Simulation summary

r2SCAN+rVV10 run on SnCaTe2 (space group P4/nmm, no. 129) (remark: without LO-TO splitting) finished: highest-frequency Γ mode without LO–TO splitting = 169 1/cm
DFT-r2SCAN run on NiSi3P4 (space group I-42m, no. 121) (remark: without LO-TO splitting) finished: highest-frequency Γ mode without LO–TO splitting = 507 1/cm
DFT-r2SCAN run on ThCuKTe3 (space group Cmcm, no. 63) (remark: without LO-TO splitting) finished: highest-frequency Γ mode without LO–TO splitting = 159 1/cm
DFT-r2SCAN run on Sb2SeS2 (space group P3m1, no. 156) (remark: without LO-TO splitting) finished: highest-frequency Γ mode without LO–TO splitting = 267 1/cm
r2SCAN+rVV10 run on KNa2AgBr4 (space group P4/mmm) (remark: without LO-TO splitting) finished: highest-frequency Γ mode without LO–TO splitting = 214 1/cm
r2SCAN+rVV10 run on Ca3RuC4N4 (space group R3m, no. 160) (remark: without LO-TO splitting) finished: highest-frequency Γ mode without LO–TO splitting = 1878 1/cm
r2SCAN+rVV10 run on ThSrN2 (space group P6_3/mmc, no. 194) (remark: without LO-TO splitting) finished: highest-frequency Γ mode without LO–TO splitting = 512 1/cm
r2SCAN+rVV10 run on β-BiAgSe2 (remark: without LO-TO splitting) finished: highest-frequency Γ mode without LO–TO splitting = 160 1/cm
r2SCAN+rVV10 run on La2PbS4 (space group I-42d, no. 122) (remark: without LO-TO splitting) finished: highest-frequency Γ mode without LO–TO splitting = 282 1/cm
DFT-r2SCAN run on Sr4Cl5F3 (space group Pm, no. 6) (remark: without LO-TO splitting) finished: highest-frequency Γ mode without LO–TO splitting = 309 1/cm
DFT-r2SCAN run on TlAsTe2 (space group R-3m, no. 166) (remark: without LO-TO splitting) finished: highest-frequency Γ mode without LO–TO splitting = 158 1/cm
r2SCAN+rVV10 run on LaKO2 (space group P4/nmm, no. 129) (remark: without LO-TO splitting) finished: highest-frequency Γ mode without LO–TO splitting = 601 1/cm
DFT-r2SCAN run on SrO2 (space group I4/mmm, no. 139) (remark: without LO-TO splitting) finished: highest-frequency Γ mode without LO–TO splitting = 933 1/cm [measured: highest zone-centre phonon 865 cm⁻¹ (powder, Raman)]
r2SCAN+rVV10 run on Na2TiAs2 (space group Ibam) (remark: without LO-TO splitting) finished: highest-frequency Γ mode without LO–TO splitting = 398 1/cm
r2SCAN+rVV10 run on CdBiSe2Cl (space group C2/m, no. 12) (remark: without LO-TO splitting) finished: highest-frequency Γ mode without LO–TO splitting = 210 1/cm
r2SCAN+rVV10 run on Be2MgCl6 (space group C2/c, no. 15) (remark: without LO-TO splitting) finished: highest-frequency Γ mode without LO–TO splitting = 602 1/cm
DFT-r2SCAN run on CdSiB2O6 (space group R-3, no. 148) (remark: without LO-TO splitting) finished: highest-frequency Γ mode without LO–TO splitting = 1263 1/cm
DFT-r2SCAN run on SnPO3F (space group Cc, no. 9) (remark: without LO-TO splitting) finished: highest-frequency Γ mode without LO–TO splitting = 1157 1/cm
DFT-r2SCAN run on NaCs2AsO4 (space group P2_1/m, no. 11) (remark: without LO-TO splitting) finished: highest-frequency Γ mode without LO–TO splitting = 814 1/cm
DFT-r2SCAN run on Zn4MgSrP4 (space group C2/m, no. 12) (remark: without LO-TO splitting) finished: highest-frequency Γ mode without LO–TO splitting = 339 1/cm
DFT-r2SCAN run on CuAl(SO4)2 (space group C2/m) (remark: without LO-TO splitting) finished: highest-frequency Γ mode without LO–TO splitting = 1267 1/cm
DFT-HSE06 run on M'-YTaO4 (space group P2/c) (remark: without LO-TO splitting) finished: highest-frequency Γ mode without LO–TO splitting = 827 1/cm [measured: highest zone-centre phonon 818 cm⁻¹ (M' (modified monoclinic), powder, Raman-active modes only, Raman spectroscopy)]
DFT-r2SCAN run on Cs2Na3(CN2)2(N3) (space group Fmmm) (remark: without LO-TO splitting) finished: highest-frequency Γ mode without LO–TO splitting = 2160 1/cm
DFT-r2SCAN run on MgBr2O4 (space group P2_1/c, no. 14) (remark: without LO-TO splitting) finished: highest-frequency Γ mode without LO–TO splitting = 779 1/cm